How well do first-principles methods describe CuC2O2N2H10Cl2 (P-1)?

Volume. Calculations give 9.18 Å³/atom with r2SCAN+rVV10. Experiment gives 9.59 Å³/atom (150 K, diffraction).